Computed values

With HSE, we obtain for a La-on-Sc substitution (La_Sc) in YScO3 (Pnma) (with 12.5% lanthanum) a computed widest gap near the Fermi level of 5.918 eV and a computed gap between filled and empty levels of 5.918 eV. In experiments on YScO3 (amorphous), the band gap is 6.0 eV (film).
Calculations on a Ga-on-vanadium substitution (Ga_V) in InVO4-V (1 out of 4) with r2SCANh yield a computed widest gap near the Fermi level of 1.491 eV, a computed gap between filled and empty levels of 1.491 eV, a net spin moment of the cell of 2 μB and a largest spin moment on one atom of 0.834 μB.
Calculations on CdSnO3 (Pnma) with SG4 yield a computed widest gap near the Fermi level of 0.851 eV and a computed gap between filled and empty levels of 0.851 eV. In experiments on it, the band gap is 3.0 eV (powder).
With DD-r2SCANH, we obtain for a neutral native In interstitial (In_i) in In3GaAl4N8 (Pm) (periodic cell with 32 atoms) a computed widest gap near the Fermi level of 1.616 eV and a computed gap between filled and empty levels of 0.000 eV.
Calculations on RbNa2Au3Bi2 (R-3m) with r²SCAN yield a computed widest gap near the Fermi level of 0.298 eV and a computed gap between filled and empty levels of 0.298 eV.
Calculations on a Se-on-O substitution (Se_O) in Mg2ZrO4 (I41/amd) (1 out of 16) with r2SCAN0 yield a computed widest gap near the Fermi level of 5.054 eV and a computed gap between filled and empty levels of 5.054 eV.
With WC, we obtain for Li2Ba2SbBi (P-6m2) a computed widest gap near the Fermi level of 0.602 eV and a computed gap between filled and empty levels of 0.602 eV.
Calculations on a neutral vacant Te site (Va_Te) in Rb2Li2ZrTe4 (C2) (periodic cell with 36 atoms) with TPSS yield a computed widest gap near the Fermi level of 1.180 eV and a computed gap between filled and empty levels of 0.776 eV.
Calculations on an Al-on-Zn substitution (Al_Zn) in Zn2MnPN4 (Fmm2) (1 out of 8) with r2SCAN+rVV10 yield a computed widest gap near the Fermi level of 1.157 eV and a computed gap between filled and empty levels of 0.000 eV.
Calculations on Sn2Si3C2Ge3 (C2) with HSE yield a computed widest gap near the Fermi level of 0.548 eV and a computed gap between filled and empty levels of 0.548 eV.
Calculations on 2H-CuAlO2 with SOGGA yield a computed widest gap near the Fermi level of 1.941 eV and a computed gap between filled and empty levels of 1.941 eV.
With r²SCAN, we obtain for an As-on-Se substitution (As_Se) (next to 3 Cr and 1 Mn) in Mn2Cr3AlSe8 (R-3m) (1 out of 16) a computed widest gap near the Fermi level of 0.499 eV and a computed gap between filled and empty levels of 0.000 eV.
With r2SCANh, we obtain for Ba2Ag2SeTeF2 (P4mm) a computed widest gap near the Fermi level of 2.361 eV and a computed gap between filled and empty levels of 2.361 eV.
With HSE, we obtain for a Hg-on-Cu substitution (Hg_Cu) in hexagonal delafossite ScCuO2 (1 out of 8) a computed widest gap near the Fermi level of 1.089 eV, a computed gap between filled and empty levels of 0.866 eV, a net spin moment of the cell of 1 μB and a largest spin moment on one atom of 0.147 μB. As measured, undoped ScCuO2 (phase not stated) has an optical gap of 3.3 eV.
Calculations on Cs2AsBr5 (I4mm) with GW (G0W0@r2SCAN) yield a computed widest gap near the Fermi level of 4.503 eV and a computed gap between filled and empty levels of 4.503 eV.
With r²SCAN, we obtain for a neutral vacant O site (Va_O) (site 3 of 3) in Ga2O3 (R3m) (periodic cell with 35 atoms) a computed widest gap near the Fermi level of 1.613 eV and a computed gap between filled and empty levels of 1.339 eV. As measured, undoped Ga2O3 (β, C2/m) has a band gap of 4.8 eV (298 K).
With r2SCAN+rVV10, we obtain for a Br-on-S substitution (Br_S) (site 6 of 7) in W4S7Te (Pm) (1 out of 28) a computed widest gap near the Fermi level of 0.767 eV and a computed gap between filled and empty levels of 0.000 eV.
Calculations on neutral antisite B on the P sublattice (B_P) in B5N3P2 (Imm2) (periodic cell with 70 atoms) with HSE yield a computed widest gap near the Fermi level of 1.162 eV and a computed gap between filled and empty levels of 1.162 eV.
Calculations on a neutral vacant Al site (Va_Al) in Y2InAlN4 (Pm) (periodic cell with 32 atoms) with HISS yield a computed widest gap near the Fermi level of 1.839 eV, a computed gap between filled and empty levels of 1.839 eV, a net spin moment of the cell of 3 μB and a largest spin moment on one atom of 0.730 μB.
Calculations on Ge5Si3 (Amm2) with evGW0@r2SCAN yield a computed widest gap near the Fermi level of 0.751 eV and a computed gap between filled and empty levels of 0.751 eV.
Calculations on a Sb-on-P substitution (Sb_P) in alpha-SrGeP2O8 (1 out of 8) with DD-RSH-CAM yield a computed widest gap near the Fermi level of 8.165 eV and a computed gap between filled and empty levels of 8.165 eV.
With HSE, we obtain for F substituting for O in LiH2OCl (Pmma) (1 in 8) a computed widest gap near the Fermi level of 6.131 eV and a computed gap between filled and empty levels of 0.000 eV.
Calculations on a Cl-on-O substitution (Cl_O) (site 2 of 4) in KIO3 (R3) (1 out of 24) with HSE (remark: doubtful: the k-mesh, or the interpolation on it, may be too coarse) yield a computed widest gap near the Fermi level of 2.120 eV. Experimentally, undoped KIO3 (P1) has an optical gap of 4.02 eV (single crystal, 298 K, optical absorption edge).
With HSE, we obtain for neutral Ag at an interstitial site (Ag_i) in Ba3LaRu2O9 (P63/mmc) (periodic cell with 30 atoms) (remark: doubtful: the run may have ended in a false, metastable or unconverged electronic or spin state) a computed widest gap near the Fermi level of 0.692 eV and a computed gap between filled and empty levels of 0.000 eV.
With HSE, we obtain for MgSnO2 (Fmm2) a computed widest gap near the Fermi level of 3.579 eV and a computed gap between filled and empty levels of 3.579 eV.
Calculations on Nb substituting for Zn in ZnSiO3 (Ibam) (12.5% Nb) with r2SCAN0 yield a computed widest gap near the Fermi level of 3.963 eV and a computed gap between filled and empty levels of 1.555 eV.
Calculations on a Pb-on-Cr substitution (Pb_Cr) in KCrS2 (R3m) (1 out of 7) with HSE yield a computed widest gap near the Fermi level of 1.026 eV, a computed gap between filled and empty levels of 1.026 eV, a net spin moment of the cell of 17 μB and a largest spin moment on one atom of 3.026 μB.
With GGA-PBEsol, we obtain for Ga2SSeTe (Cm) a computed widest gap near the Fermi level of 0.500 eV and a computed gap between filled and empty levels of 0.500 eV.
Calculations on a Fe-on-B substitution (Fe_B) in CuBS2 (I-42d) (1 out of 8) with r²SCAN yield a computed widest gap near the Fermi level of 0.843 eV and a computed gap between filled and empty levels of 0.254 eV. In the lab, undoped CuBS2 (I-42d) shows a band gap of 3.61 eV (powder, UV-Vis diffuse reflectance).
Calculations on neutral antisite Se on the Ni sublattice (Se_Ni) in a sheet of NiSe2 (periodic cell with 36 atoms) with HSE yield a computed widest gap near the Fermi level of 0.607 eV and a computed gap between filled and empty levels of 0.607 eV.
Calculations on a Sn-on-Hg substitution (Sn_Hg) in cinnabar-type HgSe (P3221) (1 out of 12) with GW (G0W0@r2SCAN) yield a computed widest gap near the Fermi level of 0.835 eV and a computed gap between filled and empty levels of 0.835 eV. In the lab, undoped HgSe (F-43m) shows a band gap of 0.0 eV (zero-gap material).
With MS-B86bl, we obtain for Mg8Si8SeO23 (Pm) (remark: doubtful: the cells may differ in a second way, such as a distortion that only some of them made, so their differences needn't come from the stated change) a computed widest gap near the Fermi level of 4.431 eV.